Compound	Symmetry	System	Functional	Remark	Ionization potential [eV]	experimental value
BrIS₂Sc₂	Pmm2	ultrathin sheet, 1L	HSEsol	doubtful	6.85	-
TmSeO3Cl	Pnma	(010) surface, 10.3 Å film	PBEsol	-	6.82	-
rubidium hafnium chloride Rb₂HfCl₆	-	slab model of the (101̄1) surface, roughly 12 Å in thickness, a {111} face of the cubic parent, outermost rubidium substituted with thallium	HSE12	-	8.43	-
wolframite-type MgMoO4	P2/c	(001) surface, 7.3 Å film	LDA	-	7.56	-
Bi₂S₃Sb₂Se₃	-	Sn_Sb (6-fold site) in a sheet, 1 of 12 replaced	HSE12s	doubtful	5.49	-
Ag₂S₃Te	Cc	(010) surface plane, film thickness 11.4 Å	HSE06	-	5.77	-
LuCuZnAs2	P3m1	(11-20) surface, 6.0 Å film	PBEsol	-	4.29	-
indium telluride In₂Te₃	R3̄c	(101̄1) surface plane, film thickness 9.2 Å	HSEsol	doubtful: this k-mesh is coarse for a metal	5.83	-
ilmenite-type CaO₃Sn	-	(112̄0) surface plane, film thickness 8.3 Å	r2SCAN+rVV10	-	6.54	CaO3Sn (Pnma): ionisation energy = 8.207 eV (film, 17 nm, in situ UPS)
WMoS2Te2	-	neutral W vacancy in a sheet, 36-atom cell	PBEsol	doubtful	4.31	-
Cu2Ge3O8	C2/m	(100) surface, 14.4 Å film	r2SCAN	not the ground state	6.13	-
CdZnO2	Pna21	(010) surface, 10.3 Å film	r2SCAN	-	5.97	-
CdCl₆KSb	P312	(112̄0) surface plane, film thickness 10.3 Å	PBEsol	-	6.92	-
sodium chromium oxide Na₂CrO₄	I4̄2m	(100) surface plane, film thickness 8.3 Å	HSE06	-	7.92	-
BrHHfS	R3m	ultrathin sheet, 1L	MS1	doubtful	6.86	-
CdSbO2Cl	P21/m	(110) surface, 13.2 Å film	HSE06	-	6.90	-
tin germanide SnGe₃	Cmcm	(001) surface plane, 6.3 Å slab, dangling bonds saturated with H	r2SCAN+SOC	-	4.70	-
Se₆TeTi₂	C2/m	ultrathin sheet, layer count 3	HSE06+D3(BJ)	-	5.57	-
indium gallium selenide In₇GaSe₈	-	ultrathin sheet	r2SCAN	doubtful	6.16	-
nickel sulfide NiS₂	-	ultrathin sheet	HISS+SOC	-	6.87	-
SbScSe₂Te	-	ultrathin sheet	LDA	doubtful	5.09	-
CdGe₂O₆Sn	C2/c	(010) surface plane, film thickness 10.0 Å	HSE12s	-	5.97	-
CaBi	P63/mmc	(10-10) surface, 8.4 Å film	HSE06	-	2.94	-
Br₆Cu₂Te	R3̄	ultrathin sheet, layer count 2	LDA	-	6.11	-
Zn5SSe2Te2	I-4m2	(100) surface, 8.2 Å film	optPBE-vdW	-	5.38	-
FeNb2O6	C2/m	(010) surface, 5.6 Å film	r2SCAN+rVV10	-	3.65	-
Cl₂MoO₂	-	N_O (site 2 of 2) in a sheet, x_N = 12.5%	PBEsol	-	7.55	-
Ca2GaGeAs	P21/m	(010) surface, 4.1 Å film	HSE12	-	3.10	-
intermetallic SrCu₂Sn	R3̄m	(112̄0) surface plane, film thickness 4.4 Å	r2SCAN	-	3.50	-
Ca4O3F2	C2/m	(110) surface, 12.6 Å film	HSE03	-	4.61	-
sodium lithium lead antimonide Na₂Li₂PbSb₂	R3̄m	(0001) surface plane, film thickness 8.4 Å	PBEsol	-	2.62	-
magnesium zinc sulfide MgZn₃S₄	Cm	(010) surface plane, film thickness 3.8 Å	r2SCAN	-	6.63	-